## C$_7$H$_5$Br$_2$NO$_2$ [P-1], at 3 gigapascals
r²SCAN+D3(BJ) results
volume: 10.4 Å³ per atom
expt.: C7H5Br2NO2 (P-1) at ambient pressure: volume = 12.35 Å³/atom (293 K, diffraction)

## C$_4$H$_{12}$Br$_4$CuN$_2$ [C2/c], at 6 gigapascals
DFT-LDA results
volume: 9.3 Å³ per atom

## Ba$_2$BiVN$_4$ [P4mm], at 4 gigapascals
DFT (PBEsol) results
volume: 16.9 Å³ per atom

## Hf$_2$VS$_6$ [R-3], (0001) in-plane biaxial strain of +3%
rev-vdW-DF2 results
volume: 21.1 Å³ per atom

## Fe2AgMg3 [P4/mmm]
HSE03 results
remark: doubtful
volume: 17.3 Å³ per atom

## C$_{18}$H$_{12}$N$_4$ [P-1], at 1.5 gigapascals
r²SCAN+D3(BJ) results
volume: 9.5 Å³ per atom
expt.: C18H12N4 (P-1) at ambient pressure: volume = 11.19 Å³/atom (295 K, diffraction)

## SrPtAl$_2$ [P2$_1$/m]
r2SCAN meta-GGA results
volume: 22.3 Å³ per atom

## LaLuNi$_4$Ga$_2$ [P-6m2]
PET-OMat-S (machine-learned potential) results
volume: 17.0 Å³ per atom

## Nb5W4 [I4/mmm], -1.5% biaxial strain in the (001) plane
MACE-MPA-0 (machine-learned potential) results
volume: 16.9 Å³ per atom

## Ca$_4$Zn$_2$N$_2$BiSb [P4/mmm]
MACE-MPA-0 (machine-learned potential) results
volume: 21.0 Å³ per atom

## CsSnI3 [Cmcm]
r2SCAN meta-GGA results
volume: 45.6 Å³ per atom
expt.: CsSnI3 (Pnma): volume = 43.59 Å³/atom (300 K, diffraction)

## B3 beryllium selenide
PET-MAD-S 1.6 (machine-learned potential) results
volume: 17.2 Å³ per atom

## KCrS$_2$O$_8$ [P-3]
r2SCAN meta-GGA results
volume: 13.1 Å³ per atom

## Cr2TaHfC4 [P2/m]
HSE06 hybrid DFT results
remark: not the ground state
volume: 10.5 Å³ per atom

## MnFeGe [Pmmn], (001) in-plane biaxial strain of +2.4%
DFT-LDA results
volume: 12.4 Å³ per atom

## Hf$_2$MoSe$_3$Te$_3$ [P3m1]
vdW-DF3-opt1 results
volume: 25.1 Å³ per atom